formula, space group, method, remark, bulk modulus [GPa], measured
rhombohedral Sb2Se3, R-3m, SevenNet-l3i5+D3(BJ) (machine-learned potential), -, 48, "Sb2Se3 (Pnma): bulk modulus = 30 GPa (powder, pressure-volume equation of state)"
B2NP, P3m1, SevenNet-l3i5 (machine-learned potential), doubtful: it relaxed to a cell whose proportions differ from the given one's by over 8%, 255, -
InGaNAs, No. 160, DFT (PBE), -, 76, -
GaB4N3P2, No. 160, GFN1-xTB (tight binding), -, 191, -
calcium nickel oxide (CaNiO2), No. 166, rigid-ion Morse (force field), doubtful: it relaxed to a cell whose proportions differ from the given one's by over 8%, 145, -
Au3Zn, Pm-3m, DFT (PBEsol), -, 159, -
α-Ti, P63/mmc, PET-OMat-S (machine-learned potential), -, 108, bulk modulus = 105.1 GPa (300 K)
Si3Sb4, No. 227, MACE-MPA-0 (machine-learned potential), -, 49, -